| Compound | Space group | System | Theory | Remark | Highest zone-center phonon [cm-1] | observed |
|---|---|---|---|---|---|---|
| orthorhombic ordered Sn0.25Ge0.75O2 | Cmmm | - | PET-OMAD-S (machine-learned potential) | without LO-TO splitting | 796 | - |
| orthorhombic Pt2Al | Cmc21 | lattice fixed to that of Ni2Al | MACE-MPA-0 (machine-learned potential) | without LO-TO splitting | 525 | - |
| HfS2 | C2/m | - | r2SCAN | without LO-TO splitting | 408 | HfS2 (1T, P-3m1): highest zone-centre phonon = 337.4 cm⁻¹ (single crystal, 300 K, Raman scattering) |
| cubic Nb3W | Fm-3m | - | PBEsol | without LO-TO splitting | 237 | - |
| tetragonal PtZnSi4N4 | P42/mcm | - | r2SCAN | without LO-TO splitting | 1339 | - |
| triclinic HfNb3AuIn | P1 | - | r2SCAN | without LO-TO splitting | 220 | - |
| triclinic CuV2O6 | P-1 | uniaxial [001] strain of +1% | HSE06 | without LO-TO splitting | 1042 | - |
| orthorhombic ordered Mg0.5Hg0.5Te | Pmn21 | - | PBEsol | without LO-TO splitting | 252 | - |
| RaS2 | C2/c | +0.8% biaxial strain in the (001) plane | PBEsol | without LO-TO splitting | 458 | - |
| cubic Ti3Si | Pm-3n | - | PET-OMat-S (machine-learned potential) | without LO-TO splitting | 308 | - |
| GaMoO4F | P4/nmm | at 4 GPa | PBEsol | without LO-TO splitting | 999 | - |
| trigonal Ga2B4As3Sb3 | P3m1 | - | r2SCAN | without LO-TO splitting | 657 | - |